Simulation summary

According to r2SCAN+rVV10, Cs₃ScF₆ (P2₁/c, monoclinic) (spin polarization neglected) has a theoretical minimum direct band gap of 7.33 eV.
According to r2SCAN+rVV10, the (301) surface of Th2Cu2Sn (P4/mbm) has a surface energy γ of 1.48 J m-2.
According to DFT-r2SCAN, villiaumite (NaF) has a volume of 12.1 Å3/atom. Experiment gives it a volume of 12.44 Å³/atom (303 K, diffraction).
According to r2SCAN+DMFT at 600 K, paramagnetic, rutile NiF2 (P42/mnm) has a largest equal-time local moment ⟨m_z²⟩^(1/2) from dynamical mean-field theory (DMFT) of 1.95 Bohr magnetons, a largest screened local moment along one axis from paramagnetic DMFT of 1.94 Bohr magnetons and a paramagnetic DFT+DMFT gap of 8.0 eV. In the lab, it shows a band gap of 9.0 eV.